DFT (LDA) predicts that ordered HfNiGe0.5Si0.5 (space group Pmn21) (remark: doubtful: the average over energy may be far from the value at the Fermi level itself, and can even change the other way) has a N(E) within ~0.4 eV of EF of 0.391 states/eV per atom.
DFT (LDA) gives W3Mn (space group R-3m) a N(E) within ~0.2 eV of EF of 0.802 states/eV per atom, an average electron speed at the Fermi level of 4.735 10⁵ m/s, a spin polarization ratio near the Fermi energy of 28.41 % and a largest atomic spin magnetic moment of 1.179 μB.
DFT-PBEsol gives ScSbSeTe2 (space group P21/m) a hole effective mass (harmonic mean over directions) of 0.504 m₀.
DFT-PBE predicts that Fe20In3C6 (space group Fm-3m) has an a-axis length of 10.71 angstrom.
HSE06@PBE gives LaYNb2O8 (space group C2) ((010) biaxial strain, ε = +4.5%) a computed bandgap energy of 5.42 eV.
PET-OMat-S (machine-learned potential) gives ilmenite sodium niobate (ε_[11-20] = -1%, uniaxial) a volume per atom of 13.5 Å^3/atom. In experiments on unstrained NaNbO3 (R-3), the volume is 12.83 Å³/atom (diffraction).
rev-vdW-DF2 gives PbCdTe2 (space group P-6m2) a volume per atom of 41.5 Å^3/atom.
HSEsol predicts that HfZrTi2Se8 (space group Pmm2) (+1.8% shear strain between [100] and [010]) has a computed bandgap energy of 0.47 eV.
HSE06@PBE gives orthorhombic SiS2 (space group Ibam) (+2.4% biaxial strain in the (001) plane, other dimensions held) a computed smallest direct gap of 4.187 eV.
DFT (r2SCAN) predicts that Au (space group Fm-3m) (-2.25% biaxial strain in the (001) plane, other dimensions held) has a N(E) within ~0.2 eV of EF of 0.263 states/eV per atom, an average electron speed at the Fermi level of 14.44 10⁵ m/s, a total energy per atom referenced to zero strain of 19.61 meV atom⁻¹ and a mean in-plane stress (negative in compression) of -8.345 GPa.
MACE-MPA-0+D3(BJ) (machine-learned potential) predicts that TiSnS4 (space group P3m1) (pressure: 2 GPa) has a volume per atom of 19.8 Å^3/atom.
hybrid DFT (HSE06) predicts that palladium diarsenide (PdAs2) (space group C2/c) has a computed smallest direct gap of 0.928 eV.